Computed values

| Formula | Space group | Case | Functional | Remark | Formation energy [eV/atom] | observed |
|---|---|---|---|---|---|---|
| CdSiAsF | #156 | - | rev-vdW-DF2 | - | -0.49 | - |
| gallium(III) phosphate (GaPO4) | #62 | - | DFT-PBEsol | - | -2.18 | GaPO4 (trigonal, P3121): formation enthalpy -1413 kJ/mol |
| GeSb2SeTe3 | - | sheet | SevenNet-l3i5 (machine-learned potential) | - | -0.15 | - |
| SiSn | #186 | initial space group P63mc, form 2 | DFT (r2SCAN) | doubtful: it includes the strain energy of another functional's geometry | 0.16 | - |
| Cd3Pb3STe5 | #47 | - | DFT (r2SCAN) | - | -0.41 | - |
| Ga4SeS5 | - | ultrathin sheet | DFT-PBE | - | -0.51 | - |
| Co6MgGe3Si3 | #187 | - | WC | doubtful: it includes the strain energy of another functional's geometry | -0.43 | - |
| Hg5MgS3Se3 | #156 | - | revPBE | doubtful: it includes the strain energy of another functional's geometry | -0.50 | - |
| intermetallic Co3Pd | #12 | FM spin arrangement | DFT-PBEsol | - | 0.08 | - |
| vanadium molybdenum cobalt silicide VMoCo2Si2 | #115 | - | SevenNet-l3i5 (machine-learned potential) | - | -0.36 | - |
| hafnium tungsten silicide HfW3Si4 | #25 | - | PET-OMAD-S (machine-learned potential) | - | -0.20 | - |
| intermetallic SrMg2 | #63 | - | DFT-PBE | - | -0.03 | SrMg2 (MgZn2 type (C14), P63/mmc): formation enthalpy -21.3 kJ/mol (298 K) |
| intermetallic ZrTiCr4 | #164 | - | DFT-PBE | - | -0.04 | - |
| Ga3Al5N8 | P3m1 | P3m1 order with 12% unlike pairs | DFT (r2SCAN) | doubtful: it includes the strain energy of another functional's geometry | -1.31 | - |
| TaSi5C2Ge4 | #6 | - | DFT-PBEsol | - | 0.20 | - |
| indium gallium aluminum arsenide InGaAlAs3 | #44 | - | PET-OMAD-S (machine-learned potential) | - | -0.30 | - |
| mercury hafnium zirconium silicide Hg2HfZrSi2 | #164 | - | DFT-PBE | - | 0.04 | - |
| lithium palladium hydride Li2PdH4 | #139 | - | MACE-MPA-0+D3(BJ) (machine-learned potential) | - | -0.38 | - |
| rutile TiO2 | P42/mnm | - | DFT-PBEsol | - | -3.11 | formation enthalpy -3.261 eV/atom (298 K, CODATA review of thermochemical data) |
| L12 Ni3Pt | Pm-3m | - | SevenNet-l3i5 (machine-learned potential) | - | -0.09 | - |
| GaAlNSb | Pmm2 | - | DFT-PBE | - | -0.15 | - |
| titanium zirconium oxide TiZr2O6 | #139 | - | SevenNet-l3i5 (machine-learned potential) | - | -3.08 | - |
| Cd2BiCl | R3m | - | PW91 | doubtful: it includes the strain energy of another functional's geometry | -0.27 | - |
| TaNb2P3 | P-3m1 | - | AM05 | doubtful: it includes the strain energy of another functional's geometry | -0.61 | - |
| hafnium tantalum niobium nitride HfTa2Nb2N5 | #38 | - | PET-OMat-S (machine-learned potential) | - | -1.15 | - |
| tantalum titanium silicide TaTi3Si4 | #47 | - | TPSS | doubtful: it includes the strain energy of another functional's geometry | -0.51 | - |
| Ti2TaRu3 | P4/mmm | - | DFT (LDA) | - | -0.61 | - |
| molybdenum boride Mo5B6 | #65 | - | DFT-PBEsol | - | -0.52 | - |
| PbSiC2 | #160 | - | PBE+D3(BJ) | doubtful: it includes the strain energy of another functional's geometry | 0.83 | - |
| Ta2N | I41/amd | - | DFT (LDA) | - | -1.12 | Ta2N (phase not stated): formation enthalpy -270.9 kJ/mol (298 K) |
| SbNbP2Cl2 | #156 | - | PBE+D3(BJ) | - | -0.31 | - |
| cadmium(II) selenide (CdSe) | #194 | - | PBE+D3(BJ) | - | -0.47 | CdSe (P63mc): formation enthalpy -136.1 kJ/mol (298 K) |